Computed values

In the lab, Fe (Im-3m) shows a volume of 11.64 Å³/atom (10 K, diffraction). When tetragonal Fe [I4/mmm] is calculated with GGA-PBEsol, the volume is 10.3 Å³ per atom.
In the lab, unstrained CdS (P63mc) shows a band gap of 2.42 eV (bulk). We ran HSE06@PBE on wurtzite CdS [P63mc] (+2% biaxial strain in the (10-10) plane) and found that its computed lowest direct band-gap energy E_dir is 1.963 eV.
We ran r²SCAN on polydymite (Ni3S4) (+3% uniaxial deformation along [111], cell otherwise fixed) and found that its density of states within about 0.4 eV of the Fermi energy is 0.598 states/eV per atom, its strain energy is 7.872 meV/atom and its σ (uniaxial, tension positive) is 5.554 GPa.
We ran DFT-LDA on tetragonal ordered MgS0.8Te0.2 [I4/m] and found that its heat of formation is -1.32 eV atom⁻¹.
We ran GGA-PBEsol on monoclinic Hf3ScTi4Si8 [Pm] (under biaxial strain of +2.4% in the (001) plane) and found that its density of states within about 0.4 eV of the Fermi energy is 0.424 states/eV per atom, its strain energy is 16.68 meV/atom and its avg. in-plane stress (+ = tension) is 6.747 GPa.
When TmCo2Ge3 [Pbcm] is calculated with GGA-PBE, the heat of formation is -0.47 eV atom⁻¹.
When hexagonal Si2GeC [P63mc] is calculated with r2SCAN+SOC, the total density of states (TDOS) at EF is 0.174 states/eV per atom.
When cubic EuH2 [Fm-3m] is calculated with MACE-MPA-0 (machine-learned potential), the heat of formation is -0.66 eV atom⁻¹.